Simulation summary

Task: estimate the HSE06 result for the magnesium zinc titanium oxide Mg2Zn2Ti3O10 in C2/c.
Answer: volume 11.0 Å³/atom

Q: What does r2SCAN+rVV10 give for MoHg3Na2K2S8 in P2?
A: The volume is 25.2 Å³/atom.

Q: What does HSE06 give for Zn13Sb2O16F4 in I-4?
A: The volume is 11.4 Å³/atom.

Q: What does PBEsol give for Ti2WNi intermetallic in Fm-3m?
A: The volume is 14.2 Å³/atom.

Task: estimate the r2SCAN+rVV10 result for Na6Ba2SrTe6 in R-3.
Answer: volume 35.2 Å³/atom

Q: What does r2SCAN give for the potassium scandium zirconium oxide KSc9Zr4O2 in P-6m2?
A: The volume is 22.0 Å³/atom.

Q: What does r2SCAN give for the niobium oxide Nb2O5 in P64?
A: The volume is 16.0 Å³/atom.
In experiments on Nb2O5 (C2/c), the volume is 11.91 Å³/atom (diffraction).

Q: What does r2SCAN+D4 give for the rhodium bismuth iodide Rh2Bi3I2 in R-3m?
A: The volume is 28.2 Å³/atom.

Task: estimate the r2SCAN result for Co47FeSi23B in Pm.
Answer: volume 10.4 Å³/atom

Task: estimate the r2SCAN+rVV10 result for AlZn12Mg3OF31 in Cm.
Answer: volume 11.2 Å³/atom

Q: What does r2SCAN+rVV10 give for Ga3SbAs2 in Imm2?
A: The volume is 24.4 Å³/atom.

Q: What does r2SCAN+rVV10 give for the calcium lanthanum arsenide Ca3LaAs3 in R3c?
A: The volume is 26.1 Å³/atom.